| Crystal | Space group | expt. | Theory | Result |
|---|---|---|---|---|
| orthorhombic TlFeCl3F | No. 38 | - | r2SCAN+U+rVV10 | largest atom-resolved magnetic moment 3.87 μB; magnetization 0.00 T; energy by which FM order is favored over the best competing order -146.3 meV per magnetic atom |
| tetragonal MnCo2B | No. 82 | - | r2SCAN | largest atom-resolved magnetic moment 2.98 μB; magnetization 1.81 T; abs(P(EF)) 38 %; energy by which FM order is favored over the best competing order 22.3 meV per magnetic atom |
| orthorhombic LiCaF3 | No. 63 | - | r2SCAN+rVV10 | magnetic moment 0.00 Bohr magnetons per atom |
| Mg2Al2Se5 | Cc | - | HSE06 | calculated min. direct gap 3.26 eV |
| Ca2Ir2Si | Immm | - | r2SCAN | formation energy from the elements -0.74 eV per atom |
| PtS | P42/mmc | optical gap = 0.8 eV (tetragonal, B17, polycrystal) | HSE06 | calculated energy band gap 1.64 eV |
| layered lithium niobite | - | - | r2SCAN | formation energy from the elements -2.61 eV per atom |
| cubic RhBiPo | No. 198 | - | r2SCAN+rVV10 | shear modulus 52 GPa; E 133 GPa |
| RbZn4As3 | P4/mmm | volume = 22.52 Å³/atom (200 K, diffraction) | r2SCAN+rVV10 | volume per atom 21.9 A^3/atom |
| monoclinic thallium bismuth sulfide | No. 15 | - | r2SCAN+rVV10 | shear modulus 14 GPa; E 35 GPa |
| monoclinic Na4Si5N8 | No. 5 | - | r2SCAN | volume per atom 10.9 A^3/atom |
| orthorhombic magnesium chloride | No. 62 | MgCl2 (R-3m): band gap = 7.5 eV (estimated from Cl K X-ray emission and absorption spectra) | PBE | calculated energy band gap 5.04 eV |
| monoclinic CuZrI6 | No. 5 | - | r2SCAN+rVV10 | formation energy from the elements -0.69 eV per atom |
| zinc-blende boron phosphide | - | volume = 11.77 Å³/atom (diffraction) | r2SCAN+rVV10 | volume per atom 11.6 A^3/atom |
| trigonal BaAlO(BO3) | No. 143 | - | r2SCAN | volume per atom 14.1 A^3/atom |
| CsSnBrCl2 perovskite | No. 123 | - | r2SCAN+rVV10 | formation energy from the elements -1.58 eV per atom |
| orthorhombic V3Cr2B2C3 | No. 65 | - | r2SCAN | mass density 6.03 g cm⁻³; energy above the lowest-energy combination of other phases 2 meV/atom; cohesive energy 6.16 eV per atom; D(EF) 0.41 per eV per atom |
| hexagonal VMoN2 | No. 194 | - | r2SCAN | B0 365 GPa |
| hexagonal K3VF5 | No. 193 | - | r2SCAN+U | magnetic moment 0.00 Bohr magnetons per atom |
| monoclinic K2SrOsO6 | No. 14 | - | PBE | magnetic moment 0.00 Bohr magnetons per atom |
| tetragonal scandium oxyfluoride | No. 109 | - | r2SCAN | formation energy from the elements -3.93 eV per atom |
| orthorhombic CsCr2F6 | No. 74 | - | r2SCAN | mass density 4.06 g cm⁻³; cohesive energy 4.47 eV per atom; D(EF) 0.32 per eV per atom |
| orthorhombic Mn2SiTe4 | No. 49 | - | r2SCAN+rVV10 | mass density 4.92 g cm⁻³; energy above the lowest-energy combination of other phases 36 meV/atom; cohesive energy 3.44 eV per atom |
| FrCuF3 | C2/c | - | HSE06 | calculated energy band gap 4.89 eV |